DFT results

PBEsol gives ordered Ga0.5Al0.5As0.5Sb0.5 (R3m) (biaxial ε∥ = -1%, (10-10) plane) a calculated smallest direct gap of 0.403 eV.
WC gives yttrium scandium indium nitride (YSc2In3N6) (P3m1) (biaxially strained by +2% in the (0001) plane, cell otherwise fixed) a calculated smallest direct gap of 1.354 eV.
HSEsol predicts that cubic dimagnesium germanide has a calculated smallest direct gap of 1.698 eV. Experiment gives Mg2Ge (Fm-3m) a smallest direct gap of 1.6 eV (fluorite, Γ15 to Γ1 transition, from optical spectra).
HSE06@PBE predicts that ordered PbS0.25Se0.5Te0.25 (Pm) has a calculated smallest direct gap of 1.525 eV.
HSE06 gives ordered In0.75Ga0.25N (R3m) a calculated smallest direct gap of 0.816 eV.
PBEsol predicts that potassium silver telluride (KAgTe) (P4/nmm) (+1% axial strain in the [100] direction) has a calculated smallest direct gap of 0.717 eV.
r²SCAN predicts that cubic lanthanum aluminum oxide (Pm-3m) (-0.8% axial strain in the [111] direction) has a calculated smallest direct gap of 4.089 eV. Experimentally, unstrained LaAlO3 (R-3c) has a band gap of 5.6 eV (single crystal, optical measurement).
PBE gives sodium silver aluminum sulfide (NaAgAl2S4) (C2/m) (pressure: 1 GPa) a calculated smallest direct gap of 2.372 eV.
HSE06@PBE predicts that thallium lanthanum molybdenum oxide (TlLaMoO5) (P4/nmm) (pressure: 3 GPa) has a calculated smallest direct gap of 4.462 eV.
HSE06@PBE gives ordered BaHf0.5Zr0.5O3 (P4/mmm) (biaxial ε∥ = -0.8%, (110) plane) a calculated smallest direct gap of 5.356 eV.
HSE06@PBE gives a two-dimensional (2D) nanosheet of aluminium nitride a calculated smallest direct gap of 4.904 eV.
HSE06@PBE predicts that ordered Mg0.375Cd0.5Hg0.125Te (Pm) has a calculated smallest direct gap of 1.737 eV.